DFT results

ZrC (space group P6/mmm); LAK (remark: doubtful: it includes the strain energy of another functional's geometry); enthalpy of formation -0.15 eV per atom; vs measured: ZrC (cubic, Fm-3m): formation enthalpy = -47.7 kcal/mol
MgCN2 (space group R-3m), +2.25% shear, axes [11-20] and [1-100]; HSE06 hybrid DFT; calculated VBM–CBM gap 5.11 eV
Cs2PdSe2 (space group Immm); MS1; directionally averaged hole effective mass (harmonic mean) 1.411 m_0
CaZn2SiGe (space group Cmcm); r2SCAN-L; average DOS within approximately ±0.4 eV of the Fermi level 0.226 states/eV per atom
Sr2ScAg3 (space group P4/mmm); HSE06 hybrid DFT; bulk modulus 38 GPa
Sc2O3 (space group R-3); r2SCAN+D3(BJ); cell volume per atom 12.2 Å3/atom; vs measured: Sc2O3 (Ia-3): volume = 11.96 Å³/atom (diffraction)
HfNb2MoO6 (space group R3); GGA-PBEsol (remark: doubtful: two programs disagree under PBEsol); magnetic moment per atom 0.20 μ_B/atom
delafossite PdCoO2 (space group R-3m), +3.6% shear, axes [11-20] and [1-100]; r2SCAN meta-GGA; average DOS within approximately ±0.2 eV of the Fermi level 0.128 states/eV per atom; isotropically averaged Drude plasma energy 3.769 eV; ⟨ρλ⟩ (orientational average) 23.26 10⁻¹⁶ Ω m²; E_strain 3.962 meV/atom; τ 3.634 GPa; vs measured: PdCoO2 (R-3m): plasma energy = 0.285 eV (along c, at room temperature, from a fit to reflectance spectra, on a single crystal)
Ru2CuAl (space group Pmmm), on the lattice of Pt2CuAl; DFT-LDA; average DOS within approximately ±0.2 eV of the Fermi level 1.384 states/eV per atom; average band velocity magnitude at EF 3.005 10⁵ m/s
Re4S5Se3 (space group P3m1), in the W4S5Se3 lattice; r2SCAN+D3(BJ) (remark: doubtful: the cell isn't fully relaxed; without LO-TO splitting); top zone-centre optical mode 361 1/cm
Ir3Au (space group R-3m), +2% biaxial strain parallel to (0001); GGA-PBEsol; lowest zone-center optical phonon frequency (negative if imaginary) 65.26 1/cm
ZrNbWPd (space group Immm), under uniaxial strain of -1% in the [010] direction; OFR2; average DOS within approximately ±0.2 eV of the Fermi level 0.771 states/eV per atom